First-principles data

revPBE+D3 gives niobium tin carbide MAX phase [P63/mmc] a cell volume per atom of 15 Å3/atom.
HSE gives monoclinic Sn2K2S5 [C2/c] a computed energy gap of 2.4 eV. When it is measured, the band gap is 2.36 eV (monoclinic).
r²SCAN predicts that YNiAl2 [Cmcm] has a cell length a of 4.025 Å, a unit-cell edge length b of 10.311 Å and a lattice constant c of 6.827 Å.
PBE+D3 predicts that gadolinium orthoferrite (GdFeO3) (remark: of the electrons alone, at long wavelengths) has a refractive index (RI) of 3.48 and an optical birefringence of 0.188.
optB88-vdW predicts that Pt2B [P63/mmc] has an E_f of -0.1 eV atom⁻¹.
B3LYP gives orthorhombic lithium caesium sulphate [Pnma] an E_f of -2.0 eV atom⁻¹.
SCAN predicts that monoclinic LuCd4O10B3 [Cm] has an E_f of -2.2 eV atom⁻¹.
PBE0 predicts that orthorhombic Co2Sr2O5 [Ima2] has a computed smallest direct band-gap energy Eg,dir of 3.47 eV.
r²SCAN0 predicts that common salt has a computed smallest direct band-gap energy Eg,dir of 7.76 eV. In the lab, it shows a band gap of 9.0 eV (approximate, optical absorption).
HSE06+D3 gives orthorhombic CuSm2BaO5 [Pnma] (remark: in its own antiferromagnetic order; 4f moments left out) a net magnetic moment μ of 0.0 μB/atom.
revTPSS gives rock-salt LaN [Fm-3m] an E_f of -1.3 eV atom⁻¹. When LaN (Fm-3m) is measured, the formation enthalpy is -72 kcal/mol (NaCl type).
HSE06+D3 predicts that monoclinic Ti3Nd2BaO10 [P21/m] (remark: it relaxed far from the starting structure) has a cell volume per atom of 13 Å3/atom. Experimentally, it has a volume of 12.99 Å³/atom (diffraction).
RPBE gives burnt lime (remark: of the electrons alone, at long wavelengths) a refractive index (RI) of 1.93 and an optical birefringence of 0.000. Experiment gives CaO (Fm-3m) a refractive index of 1.838 (free lime in clinker).
GGA-PBEsol gives scheelite lithium gadolinium tetrafluoride an electronic contribution to the dielectric constant of 2.47.
HSE gives hexagonal Ru2Gd [P63/mmc] an E_f of -0.3 eV atom⁻¹. Experimentally, Ru2Gd (P63/mmc) has a formation enthalpy of -65.1 kJ/mol (powder, direct synthesis calorimetry).
r²SCANh predicts that orthorhombic caesium tin iodide [Pnma] (remark: it relaxed far from the starting structure) has a computed smallest direct band-gap energy Eg,dir of 1.22 eV.
r²SCAN+rVV10 predicts that B2 ruthenium monoaluminide has an E_f of -0.7 eV atom⁻¹. As measured, RuAl (Pm-3m) has a formation enthalpy of -120 kJ/mol.
GGA-PBEsol gives orthorhombic FeLuO3 [Pnma] a cell volume per atom of 11 Å3/atom. Experiment gives it a volume of 10.94 Å³/atom (diffraction).
revPBE+D3, under hydrostatic pressure gives ilmenite (iron titanium trioxide) an incompressibility of 187 GPa. In experiments on FeTiO3 (R-3), the bulk modulus is 170 GPa (ilmenite, refined with K' = 8).
revPBE+D3 predicts that layered LiCoO2 [R-3m] (remark: without LO-TO splitting) has a maximum zone-center phonon frequency (no LO-TO splitting) of 591 cm-1. When it is measured, the highest zone-centre phonon is 595 cm⁻¹ (rhombohedral layered, Raman spectroscopy).
r²SCANh gives A-type Pr2O3 [P-3m1] (remark: 4f levels left out) a computed smallest direct band-gap energy Eg,dir of 5.32 eV.
GGA-PBE predicts that tetragonal Nd10OSe14 [I41/acd] has a cell volume per atom of 26 Å3/atom. In the lab, it shows a volume of 25.10 Å³/atom (293 K, diffraction).
BLYP predicts that normal spinel zinc iron oxide has a highest zone-center phonon frequency with LO-TO splitting of 575 cm-1.
r²SCAN0 gives GaV4S8 [F-43m] an incompressibility of 65 GPa. When it is measured, the bulk modulus is 116.3 GPa (single crystal, 295 K, single-crystal synchrotron X-ray diffraction in a diamond anvil cell).
BLYP gives rhombohedral B4C [R-3m] a computed energy gap of 1.7 eV. Experiment gives it a band gap of 2.0 eV (icosahedral).
PBE0 predicts that C15 V2Zr [Fd-3m] (remark: in its own antiferromagnetic order) has a net magnetic moment μ of 0.0 μB/atom.
GGA-PBEsol gives B1 thorium(IV) carbide a cell length a of 5.298 Å. Experimentally, it has a = 5.34 Å (fcc).
r²SCAN gives orthorhombic monocalcium gallate [Pna21] a computed energy gap of 3.8 eV.
r²SCAN predicts that A15 V3Ge has a cell length a of 4.735 Å. Experiment gives V3Ge (Pm-3n) a = 4.783 Å (Cr3Si type).
GGA-PBE gives bismuthinite (Bi2S3) [Pnma] (remark: without LO-TO splitting) a maximum zone-center phonon frequency (no LO-TO splitting) of 288 cm-1.
GGA-PBEsol predicts that Ca3Cr2Si3O12 [Ia-3d] has a cell length a of 11.969 Å. In experiments on it, a = 11.996 Å (uvarovite, synthetic end member).
HSE predicts that titanium(III) nitride has an aggregate shear modulus of 210 GPa, a Young's modulus of a randomly oriented polycrystal of 516 GPa, an isotropic Poisson ratio ν of 0.227, a c11 of 649 GPa, a c12 of 147 GPa and a c13 of 147 GPa. Experimentally, it has a shear modulus of 173 GPa (Brillouin scattering), a Young's modulus of 350 GPa, a Poisson's ratio of 0.25, a C11 of 625 GPa (cubic) and a C12 of 165 GPa (cubic).